With DD-r2SCANH, we obtain for a Si-on-P substitution (SiP) in Sr2PAt (space group R-3m, rhombohedral) (on 1 of 7 sublattice sites) a theoretical E_gap (HOMO-LUMO) of 1.451 eV, a net μ_spin per cell of 1 μB and a maximum spin magnetic moment on a single atom of 0.202 μB. Calculations on a sheet of indium monosulfide (space group R-3m, rhombohedral) (thickness of 3 layers) with rVV10 yield an electron affinity of 5.3 eV. With r2SCAN, we obtain for a Mg-on-Al substitution (MgAl) in Ga2AlAsSb2 (space group Cm, monoclinic) (on 1 of 6 sublattice sites) (remark: doubtful) an energy of substitution of 0.4 eV. With r2SCAN, we obtain for a NbRh(110) slab (space group P21/m, monoclinic) (9.5-Å-thick slab) a density of states within about 0.2 eV of the Fermi energy of 0.889 states/eV per atom. Calculations on a neutral vacancy on the Al sublattice (VAl) in AuCu2AlS4 (space group I-42m, tetragonal) (32-site supercell) with PBEsol yield a density of states within about 0.4 eV of the Fermi energy of 0.657 states/eV per atom. Calculations on EuPtGe (space group P213, cubic) with PBEsol yield an a-axis lattice constant of 6.465 Å. In the lab, it shows a = 6.551 Å (diffraction). Calculations on a sheet of ScInSb6Se8Te4 with PBEsol (remark: doubtful) yield a valence band maximum below the vacuum level of 5.5 eV. With HSE12, we obtain for a (11-20) film of KScSe2 (around 14 Å in thickness, indices relative to the ordered structure's axes, outermost K exchanged for Cs) a valence band maximum below the vacuum level of 4.3 eV. Calculations on the (010) surface of Ca3Ga2Ge2 (space group Immm) (11.1 Å film) with LDA yield a density of states within about 0.2 eV of the Fermi energy of 0.440 states/eV per atom. Calculations on AcIrCoO6 (space group P312, trigonal) with r2SCAN yield a near-EF spin polarization of -22.39 % and a maximum spin magnetic moment on a single atom of 1.299 μB. Calculations on ZrTi2Te6 (space group P-31m, trigonal) with rev-vdW-DF2 yield a theoretical energy gap of 0.0 eV. Calculations on Co2S25 (space group P1, triclinic) (middle dopant–dopant configuration) with DD-PBE0 (remark: doubtful) yield a theoretical maximum bandgap in the neighbourhood of the Fermi energy of 0.965 eV.